Computed values

Formula & Symmetry & Case & Method & Remark & Result & experiment \\
\hline
zircon-type ErVO$_{4}$ & - & - & HSE & without LO-TO splitting & highest zone-center phonon frequency 946 cm-1 & highest zone-centre phonon = 890 cm⁻¹ (Raman) \\
VFe$_{14}$Al & Cmmm, no. 65 & - & r²SCAN & - & net magnetic moment 2.10 μB/atom & - \\
Ca$_{2}$CdP$_{2}$ & Cmc2$_{1}$, no. 36 & - & HSE & - & volume 23.9 Å³/atom & volume = 23.95 Å³/atom (296 K, diffraction) \\
Li4MgHg3 & Immm & (014) surface & r²SCAN & - & surface energy 0.67 J/m2 & - \\
Ti$_{3}$Ru & Immm, no. 71 & - & r²SCAN with the coupling to phonons & - & Sommerfeld coefficient γ in r2SCAN, with any correction for spin-orbit coupling 16.31 mJ/(mol K²) & - \\
BeSiP2 & I-42d & carriers: electrons & a model fitted to full electron-phonon transport (PBEsol, on bands fitted to HSE06's) & - & best power factor with electrons, as a mean over directions, by a model fitted to full matrix elements 57 μW/(cm K²) & - \\
NaTa$_{2}$Se$_{4}$ & Imm2, no. 44 & - & r²SCAN & - & formation energy -1.07 eV/atom & - \\
Hg2CdTe2Se & Cmc21 & - & r²SCANh & - & volume 33.0 Å³/atom & - \\
Ti$_{3}$TaCo$_{8}$(10-11) surface & R3m, no. 160 & - & r²SCAN & - & surface energy 2.53 J/m2 & - \\
Ni5ZrO4(BO3)2 & Pmc21 & - & r²SCAN+U & - & density 5.27 g/cm³; energy above competing phases 51 meV/atom & - \\
Gd$_{2}$Te$_{3}$(013) surface & Pnma, no. 62 & - & r²SCAN & - & surface energy 0.46 J/m2 & - \\
Mn$_{2}$Fe$_{3}$Si & I4$_{1}$/amd, no. 141 & - & r²SCAN & - & volume 11.8 Å³/atom & - \\
fergusonite YNbO$_{4}$ & - & - & r²SCAN & - & bulk modulus 150 GPa & - \\
RbNb$_{2}$PSe$_{10}$ & Pc, no. 7 & - & HSEsol, of the electrons alone, at long wavelengths & - & birefringence 0.574; refractive index 2.480 & - \\
In$_{5}$As$_{3}$Se$_{3}$ & Pmm2, no. 25 & - & Boltzmann equation in r²SCAN+rVV10 & - & share of the lattice thermal conductivity that is tunnelling between modes at 300 K by the Boltzmann equation in r2SCAN 2.87 %; mean width of the phonons, as a share of their frequency, at 300 K by the Boltzmann equation in r2SCAN 1.41 %; mean lattice thermal conductivity in r2SCAN with dispersion forces at 300 K 3.25 W/(m K) & - \\
NiSi$_{3}$P$_{4}$ & I-42m, no. 121 & - & r²SCAN & - & formation energy -0.30 eV/atom & - \\
Mn$_{3}$Co$_{4}$Ge$_{6}$(111) surface & Cmm2, no. 35 & - & r²SCAN & - & surface energy 1.32 J/m2 & - \\
Sr$_{2}$ZnS$_{3}$ & Pnma, no. 62 & - & Boltzmann equation in r²SCAN & - & share of the lattice thermal conductivity that is tunnelling between modes at 300 K by the Boltzmann equation in r2SCAN 9.00 %; ratio of the best direction's lattice thermal conductivity to the worst's at 300 K by the Boltzmann equation in r2SCAN 2.06; lattice thermal conductivity in its worst direction at 300 K by the Boltzmann equation in r2SCAN 1.46 W/(m K); mean width of the phonons, as a share of their frequency, at 300 K by the Boltzmann equation in r2SCAN 2.00 %; mean lattice thermal conductivity in r2SCAN at 300 K 2 W/(m K) & - \\
Sc$_{4}$CoNi$_{2}$ & I4/mmm, no. 139 & - & r²SCAN & - & volume 17.0 Å³/atom & - \\
Ba$_{3}$In$_{2}$O$_{6}$ & I4/mmm, no. 139 & - & HSE & - & calculated least direct gap 2.86 eV & - \\
MgCdGe2P4 & I-4 & - & r²SCAN & - & net magnetic moment 0.00 μB/atom & - \\
Ba$_{2}$LaRh & P4/nmm, no. 129 & - & Meep, on r²SCAN+rVV10 & - & wire-grid extinction ratio at 248 nm 11.5 dB; wire-grid transmittance at 248 nm 36 % & - \\
Sr$_{2}$CaWO$_{6}$(114) surface & I4/m, no. 87 & - & r²SCAN & - & surface energy 1.17 J/m2 & - \\
HfMoP & P4/nmm, no. 129 & - & r²SCAN & - & formation energy -0.71 eV/atom & - \\
GaSi$_{2}$O$_{6}$(001) surface & P-1, no. 2 & - & r²SCAN+rVV10 & - & ionization energy 7.26 eV & - \\
MgBe$_{2}$Se$_{3}$ & Cc, no. 9 & - & Boltzmann equation in r²SCAN & - & share of the lattice thermal conductivity that is tunnelling between modes in r2SCAN at 300 K 0.97 %; ratio of the best direction's lattice thermal conductivity to the worst's at 300 K by the Boltzmann equation in r2SCAN 1.06; lattice thermal conductivity in its worst direction at 300 K by the Boltzmann equation in r2SCAN 18.99 W/(m K); mean width of the phonons, as a share of their frequency, in r2SCAN at 300 K 0.6 %; mean lattice thermal conductivity at 300 K by the Boltzmann equation in r2SCAN 19.43 W/(m K) & - \\
Nd$_{3}$MnBi$_{5}$ & P6$_{3}$/mcm, no. 193 & - & GGA-PBEsol & - & volume 27.7 Å³/atom & volume = 28.09 Å³/atom (193 K, diffraction) \\
Y$_{3}$Si$_{5}$ON$_{9}$ & Pbcm, no. 57 & - & r²SCAN & - & net magnetic moment 0.00 μB/atom & - \\
MoPt$_{2}$(110) surface & Immm, no. 71 & - & r²SCAN+rVV10 & - & surface energy 2.55 J/m2 & - \\
Ag$_{2}$ZnGeSeS$_{3}$ & Cm, no. 8 & - & r²SCAN & - & formation energy -0.43 eV/atom & - \\
18R-SnSe$_{2}$ & - & - & r²SCAN+rVV10 & - & formation energy -0.44 eV/atom & SnSe2 (P-3m1): formation enthalpy = -124.7 kJ/mol, or -0.4308 eV/atom (298 K) \\
TaW$_{4}$ & I4/m, no. 87 & - & r²SCAN & - & formation energy -0.08 eV/atom & - \\